First-principles data

NaTl2CrCl6 [P-3m1], (11-20) surface, 6.9 Å film by HSE06 => ionisation energy 7.69 eV
CuSO4 [P-42c], (101) surface, 7.9 Å film by r²SCAN => ionisation energy 8.01 eV
ZrSnSe4 [P21/m], sheet, 1 layer by r²SCAN+D3(BJ) => ionisation energy 6.20 eV
Sc5SbSe5 [C2/m], (100) face, 5.8 Å thin film by r²SCAN+SOC => ionisation energy 3.75 eV
LiBa2CuP2 [P-6m2], (11-20) face, 10.7 Å thin film by WC => ionisation energy 2.54 eV
GaTaO4 [Pbcn], (010) face, 11.6 Å thin film by r²SCAN => ionisation energy 7.33 eV
Sr2CN2F2 [P-3m1], (10-11) surface, 9.6 Å film by r²SCAN => ionisation energy 4.81 eV
PbS2 [Pa-3], (110) surface, 9.7 Å film by HSE12 => ionisation energy 5.10 eV
In3BAs2Sb2 [Cm], (010) surface, 4.2 Å film by HSE06 => ionisation energy 5.33 eV
scheelite-type KTcO4, (001) face, 9.4 Å thin film by LDA => ionisation energy 7.71 eV
CaInO2Cl [C2/m], (100) face, 5.4 Å thin film by LDA => ionisation energy 6.83 eV
BiInSb2Te6 [Pm], free-standing 2D crystal, 1 ML by LDA (remark: doubtful) => ionisation energy 5.07 eV
SrTl2O2 [R-3m], free-standing 2D crystal, 1 ML by HISS => ionisation energy 5.94 eV
AlSiO3, slab cut parallel to the (10-10) plane, about 8 Å thick, orientation given in the ordered crystal's axes, with tellurium in place of the outermost oxygen by mBEEF => ionisation energy 3.94 eV
Ca2CdAsSb [Cmc2_1], (100) face, 4.4 Å thin film by TASK => ionisation energy 3.46 eV
Sn3S3Se2Te [Cm], free-standing 2D crystal, 2 layers thick by HSE06+D3 (remark: doubtful) => ionisation energy 6.09 eV
SrCuInS3 [P2_1/m], (010) face, 7.8 Å thin film by r²SCAN => ionisation energy 4.96 eV
PtSSe [Pm], sheet, 1 layer by rVV10 => ionisation energy 5.99 eV
Zr3Se4Te2, point defect S_Te in a sheet, x_S = 16.7% by HSE06 => ionisation energy 5.55 eV
Pb3Sn2Se4Te [R3m], (11-20) face, 4.3 Å thin film by LDA => ionisation energy 4.91 eV
Al2Si2P3Br3 [P31m], sheet, 4 layers by HSE06+D3 (remark: doubtful) => ionisation energy 6.65 eV
ZrSe2 [P6_3mc], free-standing 2D crystal, 1 ML by HSE12 => ionisation energy 6.37 eV [observed: ZrSe2 (P-3m1): ionisation energy = 6.12 eV (single crystal, (001) face, photoemission)]
NaLuSe2 [R-3m], (11-20) surface, 10.0 Å film by PBEsol => ionisation energy 4.73 eV
Cs2Se [Fdd2], (010) surface, 4.8 Å film by LDA => ionisation energy 2.92 eV